Simulation summary

1. Bi4AsTe3SeBr (Cm): PBE+D3 (remark: doubtful: it includes the strain energy of another functional's geometry) E_form -0.2 eV per atom
2. beta-AlGaO₃, (100) slab, 17.9 Å film: PBE surface energy γ 0.4 J m⁻²
3. WC-type VN (P-6m2), (11-20) surface, 6.9 Å film: PBE surface energy γ 3.2 J m⁻²
4. In₄CdZnO₈ (F-43m, No. 216): LDA (remark: doubtful) directionally averaged hole effective mass (harmonic mean) 4.032 m₀
5. Al₂InPAs₂ (Imm2, No. 44), (100) slab, 6.1 Å film: HSE06@PBE theoretical E_gap 1.1 eV
6. C15 Cr₂Nb (Fd-3m, No. 227), Ta-on-Nb substitution (Ta_Nb), 1 in 8: PBEsol (remark: doubtful: it includes the strain energy of another functional's geometry) substitution energy E_sub -0.3 eV
7. MgGeO₃ (C2/m, No. 12): SevenNet-0 (machine-learned potential) atomic volume 11 A^3/atom [experiment: MgGeO3 (C2/c): volume = 10.88 Å³/atom (293 K, diffraction)]
8. CaSi₂, (11-20)-oriented film, about 12 Å thick: PBE theoretical E_gap 0.0 eV